Computed values

Ta₂BS in P6₃/mmc by r2SCAN+rVV10 => E_form -0.97 eV atom⁻¹
In₅SnSb₃Te(2 1̄ 0) slab in P1 by r2SCAN+rVV10 => electron affinity (semilocal DFT) 4.36 eV, IE (semilocal DFT) 4.64 eV
Bi₄SeS₅ in C2/m by r2SCAN+rVV10, harmonic => r2SCAN-calculated lowest optical vibrational frequency at Γ (minus sign for imaginary modes) 15 cm-1, highest optical phonon frequency at the Gamma point calculated with r2SCAN without LO/TO splitting 281 cm-1, min. cell-doubling phonon freq. (r2SCAN, imaginary as negative) -9 cm-1, ω_max (r2SCAN) 293 cm-1
PtZnSb(1 1 0) slab in F4̄3m by DFT-r2SCAN => vacuum work function 4.73 eV
ZrPtGa(112̄2) slab in P6̄2c by DFT-r2SCAN => E_ad of F using r²SCAN -2.169 eV
Rb2SeCl4 in P4/mmm by DD-r2SCANH with spin-orbit coupling => energy by which the lowest direct gap exceeds the band gap with the DD-r2SCANH functional 0.02 eV
Hf3FeSi3 in C2/m, (20-1) surface by the study of adsorption in BEEF-vdW (on RPBE's structures) => BEEF-vdW ensemble standard deviation of the CO adsorption energy 0.23 eV
NbIrSi(2 1 0) slab in Pnma by DFT-r2SCAN => surface energy 2.45 J m⁻²
Cd3SiO5 in P4/nmm by DFT-r2SCAN => computed energy band gap 1.56 eV
SrMg₈Ga₄ in I4/mmm, Cl interstitial by DFT-r2SCAN => single-atom chlorine binding energy in the host 1.87 eV, effective volume of one added chlorine atom 22.1 Å^3, change in total cell magnetisation on addition of one chlorine atom 0.00 μB
BaZnAs₂O₇(1 1 0) slab in P2₁/c by DFT-r2SCAN => VBM depth below vacuum 6.81 eV
Zr₂N(1 1 1) slab in P4₂/mnm by DFT-PBEsol => vacuum work function 3.88 eV
Cu2ZnSiTe4 in I-4, neutral Si vacancy by r2SCAN+rVV10 => net moment change per monovacancy (ΔM_vac) 0.00 μB
L21 Co₂FeAl(1 1 0) slab by RPBE => vacuum work function 4.58 eV
EuCu₂Al₃ in P6/mmm by DFT-r2SCAN => computed energy band gap 0.00 eV
AgCuZnSnS₄ in I4̄ by DFT-HSE06 => computed energy band gap 1.35 eV [measured: AgCuZnSnS4 (I-4): band gap 1.57 eV (film, reflectance)]